At the PBE level, a (010)-oriented surface of monoclinic zirconium dioxide (space group P21/c, No. 14) (7.8 Å film) shows an electron affinity (EA) of 1.6 eV. As measured, ZrO2 (phase not stated) has an electron affinity of 2.5 eV. According to PBE, the (100) surface of D022 TiAl3 (space group I4/mmm) (9.6 Å film) has a surface energy γ of 1.8 J/m². According to PBEsol, In2SbP (space group P-4m2, No. 115) has a V/N of 30 Å³/atom. At the LDA level, a neutral zinc antisite on the selenium site (Zn_Se) (site 3 of 3) in Zn4TeSe3 (space group R3m, No. 160) (32-atom cell, from the pure elements) (remark: doubtful: it includes the strain energy of another functional's geometry) shows a formation energy E_f of 3.7 eV. According to RPBE, the (10-10) surface of wurtzite InAs (space group P63mc) (11.3 Å film) has an ionisation energy of 4.8 eV. Measurements on InAs (F-43m) find an ionisation energy of 5.42 eV. At the SevenNet-0 (machine-learned potential) level, Li4Ag8ZnGa3 (space group Pm-3m, No. 221) shows an isotropic shear modulus μ (Hill approximation) of 7.99 GPa, a VRH-averaged elastic modulus E of 23.04 GPa, a highest phonon frequency at q = 0 for the cell used in the calculation of 260.5 cm⁻¹, an E_mix (ref. LiAg2Ga and LiAg2Zn, both Fm-3m) of -3.988 meV per atom and a Hill-averaged Poisson ratio of 0.441. At the PBEsol level, a neutral N vacancy in ScCo6InN2 (space group P4/mmm) (40-atom cell) shows a DOS within ~0.4 eV of EF of 0.799 states/eV per atom, a spin polarization near EF of -19.82 %, a total spin moment ms of the cell of 18.29 μ_B and a largest on-site spin moment of 0.989 μ_B. At the MACE-MPA-0 (machine-learned potential) level, Re2MoO9 (space group Cmmm, No. 65) shows an isotropic shear modulus μ (Hill approximation) of 94.04 GPa, a VRH-averaged elastic modulus E of 236.4 GPa and a highest phonon frequency at q = 0 for the cell used in the calculation of 770.4 cm⁻¹. At the r2SCAN+rVV10 level, the (11-20) surface of Al2NP (space group P3m1) (5.2 Å film) shows an electron affinity (EA) of 3.7 eV. According to PBE+D3(BJ), a neutral magnesium antisite on the iodine site (Mg_I) in CdI2-type magnesium iodide (27-atom cell) has an average outward relaxation of the first-neighbor shell around the defect of -0.642 angstrom and a maximum host-atom displacement of 0.654 angstrom. At the HSE06@PBE level, a (11-20)-oriented surface of Al3As2Sb (space group P3m1, No. 156) (8.3 Å film) shows a calculated direct band gap of 1.833 eV. At the PBEsol level, a neutral Si vacancy in SiGe2N4 (space group P21/m) (28-atom cell) (remark: doubtful) shows a total spin moment ms of the cell of 4 μ_B. At the PBEsol level, a (100)-oriented surface of Sr2ZrTiO6 (space group I4/m, No. 87) (5.6 Å film) shows an ionisation energy of 5.4 eV. At the HSE06@PBE level, a (100)-oriented surface of behierite (BTaO4) (9.3 Å film) shows a calculated energy band gap of 4.9 eV. At the LDA level, a nanosheet of Hf2N2ClBr (space group R3m, No. 160) (2 layers) (remark: doubtful) shows an ionisation energy of 5.9 eV. At the HSE06@PBE level, Sb2S3 (space group R-3m) shows a calculated direct band gap of 0.562 eV. Experiment gives Sb2S3 (Pnma) a smallest direct gap of 1.72 eV (single crystal, direct, optical absorption). At the HSE06@PBE level, the (100) surface of stishovite (SiO2) (space group P42/mnm) (6.3 Å film) shows a calculated energy band gap of 6.7 eV. When bulk SiO2 (P42/mnm) is measured, the optical gap is 8.75 eV (single crystal, 290 K, optical absorption threshold). According to r²SCAN, titanium at the bismuth position (Ti_Bi) in cubic cesium silver bismuth chloride (1 in 4) has a total spin moment ms of the cell of 1 μ_B and a largest on-site spin moment of 0.933 μ_B. At the PBE level, the (100) surface of rutile HfO2 (space group P42/mnm) (9.7 Å film) shows an ionisation energy of 7.7 eV. At the PBE level, sulfur at the tellurium position (S_Te) (next to 1 Bi and 2 Sb) in a sheet of BiSbTe3 (1 in 12) (remark: doubtful) shows an electron affinity (EA) of 4.6 eV. At the PET-MAD-S 1.6 (machine-learned potential) level, Al5GaNP2As3 (space group Cm, No. 8) shows a highest phonon frequency at q = 0 for the cell used in the calculation of 600.6 cm⁻¹ and an E_mix (ref. Ga6NP2As3 and Al6NP2As3, both Cm) of 23.82 meV per atom. According to GLLB-SC, a nanosheet of SnSSe (space group C2/m, No. 12) (2 layers) has a harmonic average of the effective mass of holes over crystal directions of 0.608 m0. According to LDA, the (001) surface of MnMoO4 (space group P2/c) (7.1 Å film) (remark: not the ground state) has a calculated energy band gap of 0.0 eV. At the HSE06 level, antimony at the magnesium position (Sb_Mg) in magnesium oxide (MgO) (space group Fm-3m, No. 225) (1 in 16) shows a calculated widest band gap in the vicinity of the Fermi level of 3.689 eV, a calculated E_LUMO − E_HOMO of 0.000 eV, a total spin moment ms of the cell of 1 μ_B and a largest on-site spin moment of 0.254 μ_B. In the lab, undoped MgO (rock-salt, Fm-3m) shows a band gap of 8.0 eV (approximate value).